{"compound": "Ni2 O8 Te3", "space_group": "C2/c", "method": "r2SCAN+U", "net moment [μB per atom]": 0.00}
{"compound": "Cs2Mn2Cl7", "space_group": "Cmmm", "method": "r2SCAN+U+rVV10", "net moment [μB per atom]": 0.00}
{"compound": "Bi1 La1 S3", "space_group": "Pnma", "method": "r2SCAN+rVV10", "net moment [μB per atom]": 0.00}
{"compound": "Bi2 Sr1 Te4", "space_group": "R3̄m", "method": "r²SCAN", "net moment [μB per atom]": 0.00}
{"compound": "Au1 Ga1 K2", "space_group": "R3m", "method": "r2SCAN+rVV10", "net moment [μB per atom]": 0.00}
{"compound": "ordered Cu₂Cd₀.₅Zn₀.₅GeS₄", "space_group": "P4̄2m", "method": "r²SCAN", "net moment [μB per atom]": 0.00}
{"compound": "Cs2 F7 W1", "space_group": "Pnma", "method": "r2SCAN+U", "remark": "the magnetic order is undecided", "net moment [μB per atom]": 0.10}
{"compound": "C4H6O5N6", "space_group": "P21", "method": "r2SCAN+rVV10", "net moment [μB per atom]": 0.00}
{"compound": "I6 Rb1 Ta1", "space_group": "R3̄", "method": "r2SCAN+rVV10", "net moment [μB per atom]": 0.00}
{"compound": "ZnInAsSe", "space_group": "R3m", "method": "HSE06+D3", "net moment [μB per atom]": 0.00}
{"compound": "Ga2 S5 Zn2", "space_group": "R3m", "method": "r2SCAN+rVV10", "net moment [μB per atom]": 0.00}
{"compound": "Co2NbGa", "space_group": "Fm-3m", "experiment": "saturation moment per atom = 0.3475 μB", "method": "r²SCAN", "net moment [μB per atom]": 0.50}
{"compound": "cubic antiperovskite Sr₃AsN", "method": "r²SCAN", "net moment [μB per atom]": 0.00}
{"compound": "Mg5In2", "space_group": "Ibam", "method": "r²SCAN", "net moment [μB per atom]": 0.00}
{"compound": "Ge3TeS2", "space_group": "P3m1", "method": "rev-vdW-DF2", "net moment [μB per atom]": 0.00}
{"compound": "Al10 V1", "space_group": "Fd3̄m", "method": "r²SCAN", "net moment [μB per atom]": 0.00}
{"compound": "Dy5Bi4Te", "space_group": "I4/m", "method": "r²SCAN", "remark": "4f moments left out", "net moment [μB per atom]": 0.00}
{"compound": "N4 Nb1 Zr4", "space_group": "I4/m", "method": "r²SCAN", "net moment [μB per atom]": 0.00}
{"compound": "hexagonal Ge₂Sb₂Te₅", "method": "r2SCAN+rVV10", "net moment [μB per atom]": 0.00}
{"compound": "Fe1 Se5 V2", "space_group": "Cmcm", "method": "r2SCAN+rVV10", "remark": "the magnetic order is undecided", "net moment [μB per atom]": 0.00}
{"compound": "SrCuF4", "space_group": "I4/mcm", "method": "HSE06", "remark": "the magnetic order is undecided", "net moment [μB per atom]": 0.00}
{"compound": "Y3Ge6N11", "space_group": "P4bm", "method": "r2SCAN+rVV10", "net moment [μB per atom]": 0.00}
{"compound": "La1 Pd1 Sb2", "space_group": "P4/nmm", "method": "r2SCAN+rVV10", "net moment [μB per atom]": 0.00}
{"compound": "Au1 Mn6 O24 P7", "space_group": "P2₁/m", "method": "r2SCAN+U", "net moment [μB per atom]": 0.00}